First-principles data

## SiF4 in I-43m
rev-vdW-DF2 results
remark: doubtful: two programs disagree under rev-vdW-DF2
cell volume per atom: 15.8 Å³ per atom
experimental value: volume = 15.83 Å³/atom (diffraction)

## AlNiTi in P6_3/mmc, #194
r2SCAN results
ΔEf: -0.52 eV atom⁻¹

## ScInAlN3 in P3m1
QSGW results
theoretical bandgap: 3.38 eV

## Zn3Cd3S2Te4 in Cm, #8
AM05 results
theoretical bandgap: 0.16 eV

## MgPt6Al in P4/mmm
HSE03+SOC results
mean density of states in a window of roughly ±0.2 eV centred on EF: 0.596 states/eV per atom

## ordered PbMnS1.5Te0.5 in Pm, #6
PBEsol results
max. atomic spin moment ms: 3.763 μB

## Zn7CaO8 in P3m1, #156, +2.25% biaxial strain in (10-10), no Poisson relaxation
PBEsol results
lowest zone-center optical phonon frequency (negative if imaginary): 87.31 cm-1

## LiZrNO in P-6m2
PBEsol results
remark: doubtful: two programs disagree under PBEsol
orientation-averaged phonon thermal conductivity at 300 K: 26.16 W/(m·K)
lattice thermal conductivity perpendicular to the c axis at 300 K: 20.12 W/(m·K)
c-axis lattice thermal conductivity at 300 K: 38.23 W/(m·K)
average lattice thermal conductivity of the isotopically pure crystal at 300 K: 26.78 W/(m·K)

## TlZnCsCl4 in I4mm, #107
LDA results
theoretical bandgap: 3.20 eV

## ordered SrGaAlTe0.5S3.5 in Cm, #8, [100] axis strained uniaxially by -1.2%
HSE06 results
theoretical minimum vertical band gap: 3.804 eV

## Al2CuAgO4 in P-6m2, #187
vdW-DF-cx results
electron band mass: 0.74 m_e

## PtMoSe4 in P-6m2, #187
HSE06 results
theoretical bandgap: 0.00 eV

## Mg2Cd2Hg2TeS5 in C2, -1.5% uniaxial strain along [010]
r2SCAN results
remark: without LO-TO splitting
highest phonon wavenumber at q = 0 (without LO–TO splitting): 337 cm-1

## ZrSn4S9Te in P3m1, #156
HSE06+D3(BJ) results
bulk modulus B0: 41 GPa

## SnLiPd2 in Fm-3m, #225
LDA results
mean density of states in a window of roughly ±0.2 eV centred on EF: 0.405 states/eV per atom
average Fermi velocity: 8.557 10⁵ m/s

## AlGaSe5 in I-4
PBEsol+D3(BJ) results
total (electronic + ionic) dielectric constant: 21.2

## scheelite WCaO4
revTPSS results
remark: doubtful: it includes the strain energy of another functional's geometry
ΔEf: -2.56 eV atom⁻¹
experimental value: formation enthalpy = -387 kcal/mol, or -2.8 eV/atom (298 K)

## HgPb2S2Se in P-3m1, #164
optB88-vdW results
ΔEf: -0.45 eV atom⁻¹

## PdNb2Si2 in Immm, #71
PBEsol results
remark: without LO-TO splitting
highest phonon wavenumber at q = 0 (without LO–TO splitting): 494 cm-1

## SrAg2Ga in R-3m, +1.6% uniaxial strain along [1-100], other dimensions held
PBEsol results
mean density of states in a window of roughly ±0.2 eV centred on EF: 0.493 states/eV per atom
average Fermi velocity: 6.823 10⁵ m/s
longitudinal stress in uniaxial tension (+) or compression (−): 1.695 GPa

## Ga2Mg3O6 in R3m, #160, -0.8% biaxial strain parallel to (0001)
r2SCAN+rVV10 results
theoretical bandgap: 3.32 eV

## Ge3Si2C in I-4m2, #119, +0.5% biaxial strain parallel to (001)
PBEsol results
cell volume per atom: 18.0 Å³ per atom

## AlBN2 in Pmn2_1, #31, -0.5% biaxial strain parallel to (001)
DD-PBE0 results
theoretical minimum vertical band gap: 6.489 eV

## Tl2SnZn2Te4 in C2/m
MS0 results
remark: doubtful: it includes the strain energy of another functional's geometry
ΔEf: -0.28 eV atom⁻¹